rhombohedral AlIn<sub>3</sub>O<sub>6</sub> [R3] by PBE → conduction-band effective mass 0.21 mₑ
tetragonal gallium antimonide [I-4m2], uniaxial [110] strain of -0.75% by LDA → volume per atom 22 Å3/atom
Sr2CrGeO6 [Fm-3m] by r²SCAN → heat of formation -2.6 eV atom⁻¹
trigonal ScInYN<sub>3</sub> [P-3m1] by HSE06 → calculated smallest valence-to-conduction band gap at the same k-point 2.009 eV
tetragonal Y<sub>3</sub>Si<sub>6</sub>N<sub>11</sub> [P4bm], biaxial ε<sub>∥</sub> = -1.5%, (110) plane by PBEsol → harmonic average of the effective mass of holes over crystal directions 1.521 mₑ, energy relative to the unstrained structure 6.069 meV/atom, direction-averaged in-plane stress σ<sub>ip</sub> (positive for tension) -5.370 GPa
Ca2NH [P-3m1] by GW (G0W0 from PBEsol) → calculated smallest valence-to-conduction band gap at the same k-point 2.635 eV
rhombohedral Sc<sub>2</sub>Se<sub>2</sub>Te [R3m] by optB88-vdW → harmonic average of the effective mass of holes over crystal directions 0.434 mₑ
PdNiGe2 [Pmn21], +1.5% biaxial strain in the (001) plane by r²SCAN → calculated electronic band gap 0.0 eV
δ-WN [P-6m2] by r²SCAN → volume per atom 10 Å3/atom [experiment: volume = 10.23 Å³/atom (diffraction)]
orthorhombic Sn<sub>3</sub>SiO<sub>8</sub> [Immm], Imm2-type ordering by optB86b-vdW (remark: doubtful: it includes the strain energy of another functional's geometry) → total energy with respect to the Immm-ordered phase -0.026 meV/atom
rhombohedral SrFe<sub>2</sub>As<sub>2</sub>O<sub>8</sub> [R-3] by r²SCAN → magnetic moment 0.6 μB/atom
tetragonal CdHgS<sub>2</sub> [P-4m2] by PBEsol → heat of formation -0.4 eV atom⁻¹